Computed values

Mo₂O₅Zn (Immm) was studied in DFT-r2SCAN, where its V/N equals 9.7 Å³ per atom.
Ca₂O₅Sc₂ (C2/m) was studied in DFT-r2SCAN, where its V/N equals 12.3 Å³ per atom.
Os2Si (C2/m) was studied in DFT-r2SCAN, where its V/N equals 13.3 Å³ per atom.
Within DFT-r2SCAN, Al₃Cu₆GeNi₂S₁₂ (I4̄) is found to have a V/N of 18.1 Å³ per atom.
Si3PCl (C2/m) was studied in r²SCAN+rVV10, where its V/N equals 22.0 Å³ per atom.
BCoNb (Pnma) was studied in DFT-r2SCAN, where its V/N equals 10.8 Å³ per atom.
Within DFT-r2SCAN, ordered Hg₀.₂₅Zn₀.₇₅Se₀.₇₅S₀.₂₅ (R3m) is found to have a V/N of 23.4 Å³ per atom.
Within DFT-r2SCAN, Ag₃Au₁₅Ba₄ (R32) is found to have a V/N of 23.1 Å³ per atom.
Within DFT-r2SCAN, CHf₆Zr₂ (Pmn2₁) (without spin polarization) is found to have a V/N of 20.8 Å³ per atom.
Within DFT-r2SCAN, BIn₉ (Pmmn) is found to have a V/N of 24.5 Å³ per atom.
BiNbO5 (Immm) was studied in r²SCAN+rVV10, where its V/N equals 13.9 Å³ per atom.
Within DFT-r2SCAN, Hf2SnO2 (I4/mmm) is found to have a V/N of 15.5 Å³ per atom.
Au₅BeSb₃V (Pm) was studied in r²SCAN+rVV10, where its V/N equals 19.7 Å³ per atom.
Within r²SCAN+U, F₆FeMn (P2/c) is found to have a V/N of 12.6 Å³ per atom.
LaPd₂Ti₄ (P4₂/mnm) was studied in DFT-r2SCAN, where its V/N equals 19.9 Å³ per atom.
Within r²SCAN+U, manganese(II) oxide (MnO) (P6₃/mmc) is found to have a V/N of 12.7 Å³ per atom. Experiment gives MnO (Fm-3m) a volume of 10.97 Å³/atom (diffraction).
Within r²SCAN+rVV10, Bi₂IrTe₅ (P1̄) is found to have a V/N of 32.2 Å³ per atom.
Within DFT-r2SCAN, AgK₂NO₄ (Pca2₁) is found to have a V/N of 16.9 Å³ per atom.
NiSbSi₂ (P2₁/m) was studied in r²SCAN+rVV10, where its V/N equals 17.7 Å³ per atom.
Within DFT-r2SCAN, LaMnSiB3 (I4/mmm) is found to have a V/N of 13.7 Å³ per atom.
Within r²SCAN+rVV10, AlBiMnSc₂ (P6̄m2) is found to have a V/N of 22.3 Å³ per atom.
Ag₂Fe₅NaS₉ (P2₁) was studied in DFT-r2SCAN, where its V/N equals 21.6 Å³ per atom.
Within DFT-r2SCAN, H₈Y₃Zr (Pm3̄m) is found to have a V/N of 11.0 Å³ per atom.
Ca₃Sb (I4/mmm) was studied in DFT-r2SCAN, where its V/N equals 35.2 Å³ per atom.